Ba$_2$LuRuO$_6$ (space group Fm$\bar{3}$m, cubic), started as Fm-3m by MACE-MPA-0 (machine-learned potential) => heat of formation -2.63 eV atom⁻¹
PtSbSe (space group Pmn2$_1$, orthorhombic) by PET-OMAD-S (machine-learned potential) => heat of formation -0.41 eV atom⁻¹
Cd$_2$SiGeP$_3$As (space group P1, triclinic) by HSE06 => heat of formation -0.20 eV atom⁻¹
NpAl3 (space group Pm-3m) by PBEsol => heat of formation -0.06 eV atom⁻¹
TlHBr$_2$ (space group I4/mcm, tetragonal) by WC => heat of formation -0.78 eV atom⁻¹
aluminium tetraoxycarbide (Al$_4$CO$_4$) (space group Cmc2$_1$, orthorhombic) by LDA (remark: doubtful: it includes the strain energy of another functional's geometry) => heat of formation -2.56 eV atom⁻¹; vs expt.: formation enthalpy = -2303 kJ/mol (powder, 298.15 K, vapour pressure measurements)
CuAsN$_2$ (space group I$\bar{4}$2d, tetragonal) by PBEsol+D3 => heat of formation 0.28 eV atom⁻¹
La$_4$AgAuGa$_4$ (space group Cm, monoclinic) by PBEsol => heat of formation -0.62 eV atom⁻¹
AgIn$_8$ (space group I4/mmm, tetragonal) by OFR2 (remark: doubtful: it includes the strain energy of another functional's geometry) => heat of formation 0.03 eV atom⁻¹
Zr$_3$VS$_2$Se$_6$ (space group P3m1, trigonal) by r2SCAN+rVV10 (remark: doubtful: it includes the strain energy of another functional's geometry) => heat of formation -1.41 eV atom⁻¹
La$_2$Cr$_3$Si (space group P6$_3$/mmc, hexagonal) by r²SCAN => heat of formation 0.37 eV atom⁻¹
K$_2$ZrTaC$_6$ (space group Fm$\bar{3}$m, cubic) by PBEsol => heat of formation 1.60 eV atom⁻¹
In$_3$P$_2$Sb (space group P31m, trigonal) by PET-OMAD-S (machine-learned potential) => heat of formation -0.12 eV atom⁻¹
trigonal W4AgRhAl6 (space group P-3m1) by PET-OMat-S (machine-learned potential) => heat of formation -0.08 eV atom⁻¹
Au$_4$Co$_3$IrTe$_8$ (space group R$\bar{3}$m, rhombohedral) by PBEsol => heat of formation -0.04 eV atom⁻¹
CdSb$_2$ (space group Pa$\bar{3}$, cubic) by MS-B86bl => heat of formation 0.16 eV atom⁻¹
LiNbCoAl (space group F-43m) by HSE06 => heat of formation -0.24 eV atom⁻¹
MoCo$_4$Al$_5$ (space group P4/mmm, tetragonal) by AM05 (remark: doubtful: it includes the strain energy of another functional's geometry) => heat of formation -0.50 eV atom⁻¹
Ru$_2$CoAgAl$_6$ (space group Amm2, orthorhombic) by HSE06 => heat of formation -0.48 eV atom⁻¹
BaCo3Cu2 (space group P6/mmm) by r²SCAN => heat of formation 0.29 eV atom⁻¹
Ag$_5$SbS$_4$ (space group C2/m, monoclinic) by r²SCAN => heat of formation -0.10 eV atom⁻¹
Ba$_2$Ca$_2$Hg$_2$AsPBi$_2$ (space group Cm, monoclinic) by r²SCAN => heat of formation -0.95 eV atom⁻¹
BaTeH$_6$ (space group C2, monoclinic) by r²SCAN => heat of formation 0.15 eV atom⁻¹
HfCr$_2$AlC$_2$ (space group P6$_3$/mmc, hexagonal) by r²SCAN => heat of formation -0.41 eV atom⁻¹
ZrPt2Se6 (space group C2/m) by rev-vdW-DF2 => heat of formation -0.65 eV atom⁻¹
ScSn$_2$TaO$_6$ (space group Fm$\bar{3}$m, cubic) by SCAN+rVV10 => heat of formation -2.47 eV atom⁻¹
Ga2Sn4BiAs (space group Aem2) by r²SCAN => heat of formation 0.01 eV atom⁻¹
Fe$_5$Sn (space group P4/mmm, tetragonal) by LDA (remark: doubtful: it includes the strain energy of another functional's geometry) => heat of formation 0.21 eV atom⁻¹
Ga4Al3N7 (space group R3m) by r2SCAN+rVV10 (remark: doubtful: it includes the strain energy of another functional's geometry) => heat of formation -0.79 eV atom⁻¹
V$_2$Pd$_3$ (space group I4/mmm, tetragonal) by r²SCAN => heat of formation -0.23 eV atom⁻¹
AgAlSe2 (space group Amm2) by PBEsol (remark: doubtful: it relaxed to a cell whose proportions differ from the given one's by over 8%) => heat of formation -0.44 eV atom⁻¹
Zn2Pb5S5Se2 (space group Cm) by PBEsol => heat of formation -0.52 eV atom⁻¹